γ-In2Se3 (P61): calculated and measured properties

Band gap
- expt.: 1.81 eV (γ)
- expt.: 2.0 eV (γ, approximate)
- calculated, TASK: 2.36 eV
- calculated, HSE06+D3: 1.97 eV
- calculated, HSE: 1.95 eV
- calculated, r²SCAN: 1.55 eV
- calculated, GGA-PBE: 1.09 eV
- calculated, G0W0@r2SCAN, by G0W0, as the ionisation rates use it: 2.24 eV
- calculated, G0W0 with spin-orbit coupling: 2.17 eV
- calculated, GGA-PBEsol: 0.99 eV
- calculated, vdW-DF-cx: 1.07 eV
- calculated, r2SCANh: 2.11 eV
- calculated, PBEsol+D3(BJ): 0.95 eV
- calculated, GW (G0W0@HSE06): 2.42 eV
- calculated, DD-RSH-CAM with spin-orbit coupling: 2.24 eV
- calculated, DD-r2SCANH with spin-orbit coupling: 2.25 eV

Lattice constant a
- expt.: 7.11 Å (γ)
- calculated, GGA-PBEsol: 7.149 Å

Lattice constant c
- expt.: 19.3 Å (hexagonal)
- expt.: 19.34 Å (γ)
- calculated, GGA-PBEsol: 19.43 Å

Volume
- expt.: 28.22 Å³/atom (diffraction)
- calculated, PET-OMat-S (machine-learned potential): 31.17 Å³/atom
- calculated, r2SCAN+rVV10: 28.88 Å³/atom
- calculated, HSE06+D3: 27.57 Å³/atom
- calculated, HSE: 30.24 Å³/atom
- calculated, r2SCANh: 29.76 Å³/atom
- calculated, GGA-PBEsol: 28.72 Å³/atom
- calculated, PET-MAD-S 1.6 (machine-learned potential): 29.61 Å³/atom
- calculated, PET-OMAD-S (machine-learned potential): 28.63 Å³/atom
- calculated, r²SCAN: 29.89 Å³/atom

Bulk modulus
- expt.: 28.2 GPa (powder, synchrotron X-ray diffraction to 3 GPa)
- calculated, r2SCAN+rVV10: 28 GPa
- calculated, HSE06+D3: 32 GPa
- calculated, r²SCAN: 24 GPa